Computed values

Compound & Space group & expt. & Functional & Remark & Result \\
\hline
BaAg$_{2}$GaF$_{8}$ & P$\bar{1}$ & - & HSE06 & - & theoretical direct gap E$_{g}$^dir 0.81 eV \\
C$_{12}$H$_{8}$CuN$_{10}$ & P2$_{1}$/c & - & HSE06 & - & theoretical direct gap E$_{g}$^dir 4.00 eV \\
Ba2Zn2As2O & C2/m & - & HSE06 & - & theoretical direct gap E$_{g}$^dir 1.48 eV; theoretical fundamental gap including spin–orbit effects 1.42 eV \\
K$_{3}$Pm$_{2}$TbS$_{6}$ & C2/m & - & r2SCAN+rVV10 & 4f levels left out & theoretical direct gap E$_{g}$^dir 2.90 eV \\
Ag(C$_{6}$H$_{4}$N$_{2}$)$_{2}$(NO$_{3}$) & C2 & - & HSE06 & - & theoretical direct gap E$_{g}$^dir 3.12 eV; theoretical fundamental gap including spin–orbit effects 3.10 eV \\
silver aluminum sulfide & P3m1 & AgAlS2 (I-42d): band gap = 3.19 eV (single crystal, 300 K, thermoreflectance), band gap = 3.13 eV (single crystal, room-temperature gap) & GW (G0W0 from r2SCAN) & - & theoretical direct gap E$_{g}$^dir 3.17 eV; Z$_{VBM}$ 0.78; quasiparticle weight at the conduction band minimum 0.80; theoretical fundamental gap including spin–orbit effects 3.06 eV; theoretical direct gap E$_{g}$,dir with spin-orbit coupling included 3.14 eV \\
CmCl5 & P-1 & - & HSE06 & - & theoretical direct gap E$_{g}$^dir 4.48 eV; theoretical fundamental gap including spin–orbit effects 4.35 eV \\
BaCuCrF$_{7}$ & C2 & - & HSE06 & - & theoretical direct gap E$_{g}$^dir 4.34 eV \\
Cu2S & Pn-3m & Cu2S (γ): smallest direct gap = 1.7 eV (film, 300 K, transmission and reflection) & r2SCAN & - & theoretical direct gap E$_{g}$^dir 1.66 eV \\
FrLuSe2 & R-3m & - & HSE06 & - & theoretical direct gap E$_{g}$^dir 2.77 eV; theoretical fundamental gap including spin–orbit effects 2.37 eV; theoretical direct gap E$_{g}$,dir with spin-orbit coupling included 2.59 eV \\
Li$_{5}$Ni$_{3}$Mn$_{2}$O$_{10}$ & P$\bar{1}$ & - & HSE06 & - & theoretical direct gap E$_{g}$^dir 1.67 eV \\
NaPbCuO$_{4}$ & Imma & - & HSE06 & - & theoretical direct gap E$_{g}$^dir 1.77 eV; theoretical fundamental gap including spin–orbit effects 1.42 eV; theoretical direct gap E$_{g}$,dir with spin-orbit coupling included 1.78 eV \\
Cs$_{2}$LiFe(CN)$_{6}$ & Fm$\bar{3}$m & - & HSE06 & - & theoretical direct gap E$_{g}$^dir 3.10 eV \\
TlCeCuSe$_{3}$ & Cmcm & - & r2SCAN+rVV10 & - & theoretical direct gap E$_{g}$^dir 0.64 eV; theoretical fundamental gap including spin–orbit effects 0.55 eV \\
Cd$_{2}$PbSiAs$_{4}$ & I$\bar{4}$ & - & HSE06 & - & theoretical direct gap E$_{g}$^dir 0.43 eV; theoretical fundamental gap including spin–orbit effects 0.30 eV; theoretical direct gap E$_{g}$,dir with spin-orbit coupling included 0.30 eV \\
KPtTeO$_{6}$ & P312 & - & HSE06 & - & theoretical direct gap E$_{g}$^dir 1.15 eV \\
C$_{10}$H$_{16}$BrCuN$_{4}$Se$_{2}$ & C2/c & - & HSE06 & - & theoretical direct gap E$_{g}$^dir 4.21 eV; theoretical fundamental gap including spin–orbit effects 4.19 eV \\
K$_{3}$PrNd$_{2}$S$_{6}$ & C2/m & - & HSE06 & 4f levels left out & theoretical direct gap E$_{g}$^dir 3.44 eV \\
Pb$_{2}$PaVO$_{6}$ & P2$_{1}$/c & - & r2SCAN & - & theoretical direct gap E$_{g}$^dir 0.84 eV; theoretical fundamental gap including spin–orbit effects 0.74 eV \\
Cs$_{3}$AlSb$_{2}$ & Ibam & - & HSE06 & - & theoretical direct gap E$_{g}$^dir 1.23 eV; theoretical fundamental gap including spin–orbit effects 1.22 eV; theoretical direct gap E$_{g}$,dir with spin-orbit coupling included 1.22 eV \\
SrCuP$_{2}$O$_{7}$ & P2$_{1}$/c & - & HSE06 & - & theoretical direct gap E$_{g}$^dir 4.36 eV \\
NiGa$_{2}$Se$_{4}$ & P1 & - & HSE06 & - & theoretical direct gap E$_{g}$^dir 1.97 eV \\
ordered Rb$_{0.5}$K$_{0.5}$GeBr$_{3}$ & C2/c & - & r2SCAN+rVV10 & - & theoretical direct gap E$_{g}$^dir 3.11 eV \\
Cs$_{2}$NbSeBr$_{5}$ & I4mm & - & HSE06 & - & theoretical direct gap E$_{g}$^dir 2.25 eV; theoretical fundamental gap including spin–orbit effects 2.11 eV \\